Formula; Space group; Case; Method; Remark; Computed VBM–CBM gap [eV]; measured
Y3AlSb4; R3m; -; HISS; -; 1.74; -
ordered AlSe0.5S0.5; P3m1; -; rVV10; -; 1.32; -
TiMoSi; Fmmm; lattice parameters set to ZrMoSi values; r2SCAN+SOC; -; 0.00; -
ZnTaVO6; P1; +2% equibiaxial strain in (001); HSE06; -; 4.07; -
Te2Se; Cmcm; -; HSEsol; -; 0.00; -
Mg3TaN3; Cmcm; -; HSE06; doubtful: the gap is so narrow that the bands may be crossed or inverted; 0.13; -
CsTiO6Br; P312; lattice parameters set to CsTiO6I values; HSE06; -; 2.49; -
TiTa3Nb2N6; R32; -; r2SCAN+SOC; -; 0.00; -
Na2HgSiS3Te; Cm; lattice parameters set to Ag2HgSiS3Te values; rev-vdW-DF2; -; 0.67; -
sudovikovite (platinum diselenide); -; under uniaxial strain of +1.5% in the [11-20] direction; HSE06+D3(BJ); doubtful: it relaxed to a cell whose proportions differ from the given one's by over 8%; 0.00; PtSe2 (1T, P-3m1): band gap = 0.62 eV (film, bilayer, scanning tunneling spectroscopy)
Sr2AlVO6; Fm-3m; -; AM05; -; 1.28; -
ordered KTe0.5Se1.5; Cc; lattice parameters set to K2TeS3 values; HISS; -; 2.75; -
Y2Ir2Cu; Immm; lattice parameters set to Y2Ir2Ag values; r2SCAN; -; 0.00; -
Mg2Pd3Ga; P-3m1; lattice parameters set to Mg2Pd3Sn values; PBEsol+SOC; -; 0.00; -
SiSe2 (silicon diselenide); Ibam; pressurized to 2 GPa; rVV10; -; 1.00; SiSe2 (phase not stated) at ambient pressure: band gap = 2.4 eV
Ba2V2Se2OF2; I4/mmm; +1.5% uniaxial strain along [100], other dimensions held; r2SCAN+D3(BJ); not the ground state; 0.38; -
wurtzite boron phosphide; -; +1% equibiaxial strain in (10-10); HSE06; -; 1.80; unstrained BP (zinc blende, F-43m): band gap = 2.02 eV (single crystal, 298 K, indirect, photo-emf at Au contact)
AuInTe2; P1; +1.6% biaxial strain in (001), no Poisson relaxation; HSE06; -; 1.58; -
BeCN2; I-42d; pressurized to 12 GPa; GLLB-SC; -; 6.46; -
CaSbO2Cl; P21/m; -; PBEsol+D3(BJ); -; 3.13; -
YB2C2; I4/mcm; -; PBEsol; -; 0.00; YB2C2 (phase not stated): band gap = 0 eV (a metal, no gap)
L12 Pt3In; Pm-3m; +1.6% equibiaxial strain in (111); HSE06; -; 0.00; unstrained Pt3In (Cu3Au type, Pm-3m): band gap = 0 eV (a metal, no gap)
Ba2Mg3Zn; R-3m; -; HSEsol; -; 0.00; -
CrGe4; Im-3m; -; HISS; -; 0.00; -
PtZn2Al; P63/mmc; -; BLYP; -; 0.00; -
TiRu4Zn2Ge; P4/mmm; -; optB88-vdW; -; 0.00; -
Hf2RuPd; P4/mmm; -; LDA+SOC; -; 0.00; -
GeSi2; I-4m2; -2% equibiaxial strain in (001); M11; -; 4.62; -
CoC2N2S2; C2/m; at 0.5 GPa; HSE06; -; 2.72; CoC2N2S2 (C2/m) at ambient pressure: band gap = 3.2 eV (powder, diffuse reflectance)
Al3P2As; P3m1; -; PBEsol; -; 1.22; -
Sc4As3Se; Cmmm; on the lattice of Sc4As3S; PBEsol; -; 0.00; -
SrInClBr2; P21/m; -; MS2; -; 3.01; -